How well do first-principles methods describe EuGa2Se4 (Fddd)?

### Volume
| source | value | notes |
|---|---|---|
| r²SCAN+rVV10 | 25.87 Å³/atom | calculated |
| revPBE+D3 | 25.19 Å³/atom | calculated |
| PBEsol | 25.21 Å³/atom | calculated |
| HSE06 | 26.97 Å³/atom | calculated |
| r²SCANh | 26.59 Å³/atom | calculated |
| LDA | 24.23 Å³/atom | calculated |
| B3LYP | 28.62 Å³/atom | calculated |
| vdW-DF3-opt2 | 25.81 Å³/atom | calculated |
| PBE+D3 | 25.54 Å³/atom | calculated |
| r²SCAN | 26.42 Å³/atom | calculated |
| optB86b-vdW | 25.86 Å³/atom | calculated |
| r²SCAN+D3 | 25.88 Å³/atom | calculated |
| PBE0 | 26.92 Å³/atom | calculated |
| PBE | 27 Å³/atom | calculated |
| experiment | 26.18 Å³/atom | diffraction |